Within r2SCAN, thallium nickel cobalt selenide (TlNiCoSe₂) (space group I4̄m2) is found to have a mean atomic volume of 20 A^3/atom.
When Tl2Hg3S4 (C2/c) is measured, the volume is 25.07 Å³/atom (293 K, diffraction). Within r2SCAN, thallium mercury sulfide (Tl₂Hg₃S₄) (space group C2/c) is found to have a mean atomic volume of 27 A^3/atom.
When KNd2CuS4 (Cmcm) is measured, the volume is 24.27 Å³/atom (diffraction). potassium neodymium copper sulfide (KNd₂CuS₄) (space group Cmcm) was studied in r2SCANh, where its mean atomic volume equals 25 A^3/atom.
Within r2SCAN, V2ReOs2Al (space group P-3m1) is found to have a mean atomic volume of 14 A^3/atom.
Bi₂CoO₂F₄ (space group P1̄) was studied in r2SCAN+U, where its mean atomic volume equals 13 A^3/atom.
Measurements on KMgSb (P4/nmm) find a volume of 31.65 Å³/atom (diffraction). KMgSb (space group P4/nmm) was studied in r2SCAN+rVV10, where its mean atomic volume equals 31 A^3/atom.
Within r2SCAN+rVV10, MoTcN₁₀Cl₄ (space group Cm) is found to have a mean atomic volume of 18 A^3/atom.
Experimentally, VMoO5 (P4/n) has a volume of 13.30 Å³/atom (diffraction). Within r2SCAN+U, VMoO5 (space group P4/nmm) is found to have a mean atomic volume of 14 A^3/atom.
palladium iridium selenide (PdIrSe₂) (space group P4₂/m) was studied in r2SCAN, where its mean atomic volume equals 20 A^3/atom.
Within r2SCAN+D3, YSb₃F₁₂ (space group Cm) is found to have a mean atomic volume of 15 A^3/atom.
Within PBE, FeGeAs2 (space group I-42d) is found to have a mean atomic volume of 22 A^3/atom.
PbTa₂O₆ (lead metatantalate) (space group Cmm2) was studied in r2SCAN, where its mean atomic volume equals 14 A^3/atom.
As measured, CuSiO3 (R-3) has a volume of 15.50 Å³/atom (diffraction). CuSiO₃ (copper(II) metasilicate) (space group Pmma) was studied in r2SCAN+D4, where its mean atomic volume equals 11 A^3/atom.
Within r2SCAN, SrNi(CN)₂ (space group I4₁/amd) is found to have a mean atomic volume of 16 A^3/atom.
NaSO₃F·H₂O (space group Cc) was studied in r2SCAN+rVV10, where its mean atomic volume equals 12 A^3/atom.
Within r2SCAN, the Fe-Rh-Ir compound Fe₂RhIr (space group Fm3̄m) is found to have a mean atomic volume of 13 A^3/atom.